* RhCu3 in I4/mmm: PBEsol DOS within ~0.2 eV of E_F 0.696 states/eV per atom, Fermi velocity averaged over the Fermi surface 2.253 10⁵ m/s, (ρλ)_avg over directions 17.34 10⁻¹⁶ Ω m², ρλ figure of merit for basal-plane transport 14.28 10⁻¹⁶ Ω m², ρλ along the c-axis 30.38 10⁻¹⁶ Ω m²
* GdCo2Ge2 in I4/mmm: HSE06 (remark: not the ground state; doubtful: the cell isn't fully relaxed) net magnetization 2.0 μB/atom
* ordered Sn0.0625Ge0.75Si0.1875 in P3m1, -1.5% biaxial strain in the (0001) plane: PET-MAD-S 1.6 (machine-learned potential) minimum optical phonon frequency ω_min at the Γ point (imaginary modes negative) 28.48 1/cm
* Zr6PtSb2 in P-62m: PBEsol cell volume per atom 21 Å³/atom
* Hf3TaPd2Si4 in Cm: optB88-vdW (remark: doubtful: it includes the strain energy of another functional's geometry) formation enthalpy -0.7 eV per atom
* Ti3CuAl2 in P4/mmm: LDA cell volume per atom 15 Å³/atom
* Y4In2O9 in Cm: SevenNet-0+D3(BJ) (machine-learned potential) (remark: doubtful: the cell and its end members may not have kept one structure) mixing energy relative to Y2O3 and In2O3 in the C2/m structure 25.41 meV atom⁻¹
* Cd3Al3Bi3SeS2 in Cm: PET-OMat-S (machine-learned potential) minimum optical phonon frequency ω_min at the Γ point (imaginary modes negative) 35.71 1/cm
* Cu2SnS3 in Cmc21: MS0 cell volume per atom 20 Å³/atom; vs experiment: Cu2SnS3 (Cc): volume 20.06 Å³/atom (293 K, diffraction)
* ZrNb5 in Cmmm: SevenNet-0 (machine-learned potential) formation enthalpy 0.1 eV per atom
* ScPdCu4 in F-43m: SCAN+rVV10 DOS within ~0.4 eV of E_F 0.517 states/eV per atom
* Au3Ag in Pmm2, at 3 GPa: r2SCAN DOS within ~0.2 eV of E_F 0.310 states/eV per atom, Fermi velocity averaged over the Fermi surface 11.01 10⁵ m/s